BaSrAu₂Ga₂Sn₄ [Amm2] by PET-OMat-S (machine-learned potential) → volume per atom 26.6 A^3/atom
Zr₄C₃O [Pm3̄m] by TM → volume per atom 12.7 A^3/atom
ordered Cd₀.₂₅Zn₀.₇₅Te [P4̄m2], -1.6% (001) biaxial strain by DFT-r2SCAN → volume per atom 29.7 A^3/atom
ordered MnAs₁.₅P₂.₅ [P1] by DFT-PBEsol → volume per atom 15.4 A^3/atom
10H-carborundum [P3m1], -0.5% strain applied along the [0001] axis by SevenNet-l3i5 (machine-learned potential) → volume per atom 10.5 A^3/atom; vs experimental value: unstrained SiC (P3m1): volume 10.34 Å³/atom (diffraction)
In₂GaAs₂Sb [P3m1] by TM → volume per atom 28.2 A^3/atom
LiNbRhGa [F4̄3m] by DFT-PBEsol → volume per atom 13.9 A^3/atom
GdSeF [P4/nmm] by DFT-r2SCAN → volume per atom 18.3 A^3/atom